wurtzite InAs by GGA-PBE => volume per atom 29.6 Å^3/atom [experimental value: InAs (F-43m): volume 27.79 Å³/atom (diffraction)]
GaAl₂N₃ in #186 by GGA-PBE => volume per atom 11.0 Å^3/atom
monoclinic ZrO2 in P21/c by rigid-ion Morse (force field) => volume per atom 11.8 Å^3/atom [experimental value: volume 11.72 Å³/atom (diffraction)]
Sr2BiNbO6 in P4/mmm by GGA-PBE => volume per atom 15.6 Å^3/atom
TiSi₂O₆ in #5, +1.6% [010] uniaxial strain by PET-MAD-S 1.6 (machine-learned potential) => volume per atom 14.7 Å^3/atom
ZrSi₃O₈ in #65 by MACE-MPA-0 (machine-learned potential) => volume per atom 9.2 Å^3/atom
Mg₃GaC in #221 by GGA-PBE => volume per atom 17.5 Å^3/atom
MgCo₂O₄ in #59, (100) in-plane biaxial strain of -3.6% by PET-OMAD-S (machine-learned potential) => volume per atom 9.0 Å^3/atom